HSEsol run on HfSn2S6, 2D form finished: E_vac − E_CBM = 5.5 eV
LDA run on WMoSe2Te2 (space group P3m1), neutral selenium on the tungsten site (Se_{W}), 24-atom host supercell, chemical potentials taken from the elemental phases (remark: doubtful: it includes the strain energy of another functional's geometry) finished: formation energy = 2.7 eV
PBEsol run on Mg3ZnO4 (space group Pmm2), indium substituting for zinc (In_{Zn}), biaxial strain: +0.75%, strain plane: (010) ({0001} in the hexagonal basis), doping level: 1 in 4 finished: calculated largest Eg near the Fermi energy = 1.540 eV, calculated occupied-unoccupied gap = 0.000 eV
PBEsol run on HfZrCN (space group R3m), W substituting for Zr, 1 in 7 finished: DOS near EF (about ±0.4 eV) = 0.240 states/eV per atom
PBE+D3(BJ) run on TiSSe (space group P6_3mc), 2D form, 1L nanosheet finished: cleavage energy = 0.5 J/m^2
PBEsol run on WMoC2 (space group Pmm2), neutral tungsten-site vacancy (V_{W}), 32-atom supercell finished: DOS near EF (about ±0.4 eV) = 0.310 states/eV per atom
LDA run on GaAl4P4As (space group Cm) (remark: doubtful: it includes the strain energy of another functional's geometry) finished: E_f = -0.5 eV atom⁻¹
LDA run on In5GaSe6, neutral gallium on the selenium site (Ga_{Se}) (site 5 of 6) in a sheet, 36-atom supercell (remark: doubtful) finished: workfunction = 5.1 eV
LDA run on 2H graphite (C), 2D form, 3-layer stack finished: workfunction = 4.5 eV; vs measured: C (graphene, P63/mmc): work function 4.6 eV (monolayer)
SevenNet-0+D3(BJ) (machine-learned potential) run on KNbO3 (space group R-3) finished: V/N = 15 Å3/atom; vs measured: KNbO3 (P4mm): volume 12.98 Å³/atom (diffraction)
LDA run on B2 CoFe (space group Pm-3m) finished: net spin moment = 2.2 Bohr magnetons per atom; vs measured: saturation moment per atom 2.5 μB (0 K)
PBE run on Na2Zn2S3 (space group P2_1/c) (remark: doubtful: it includes the strain energy of another functional's geometry) finished: E_f = -0.9 eV atom⁻¹
PBEsol run on PbSiC2 (space group P3m1), aluminum substituting for silicon (Al_{Si}) (site 3 of 3), 1 in every 12 substituted finished: energy of substitution = 0.0 eV
PBE run on V2Mn (space group P-3m1), iron substituting for manganese (Fe_{Mn}), 1 in every 9 substituted finished: DOS near EF (about ±0.4 eV) = 0.841 states/eV per atom
PBE run on W2CoB2 (space group Immm) finished: DOS near EF (about ±0.2 eV) = 0.478 states/eV per atom
PBEsol run on Mn2PdNi, (110) film, about 8 Å thick (on the ordered crystal's own axes), with Cr for the outermost Mn finished: workfunction = 4.6 eV
PBEsol run on hcp Cd (space group P6_3/mmc), substitutional aluminum dopant (Al_{Cd}), 1 in every 36 substituted finished: energy of substitution = 0.5 eV
r2SCAN+D3(BJ) run on MgAlB4 (space group Immm), neutral aluminum-site vacancy (V_{Al}), 24-atom supercell finished: DOS near EF (about ±0.4 eV) = 0.200 states/eV per atom
PBE run on ScInSiGeO7 (space group P1) finished: average electron effective mass = 0.44 m_e
MACE-MPA-0 (machine-learned potential) run on CoPtSi2 (space group Pmc21), (010) surface, 17.7 Å film finished: surface energy σ = 1.9 J/m^2
HSE06@PBE run on wurtzite ZnTe(11-20) slab, film thickness 8.6 Å finished: calculated direct band gap = 2.971 eV; vs measured: ZnTe (P63mc): optical gap 3.13 eV (nanostructure, 1.5 nm, (11-20) face, UV-Vis absorption)
PBE run on KNaBi8O12I2 (space group Immm) finished: E_f = -1.1 eV atom⁻¹
PBE+D3(BJ) run on LiIn2(0001) slab (space group P-3m1), film thickness 21.7 Å finished: DOS near EF (about ±0.2 eV) = 0.411 states/eV per atom
r2SCAN run on MgCdSi2As4 (space group I-4) finished: static dielectric constant ε0 = 12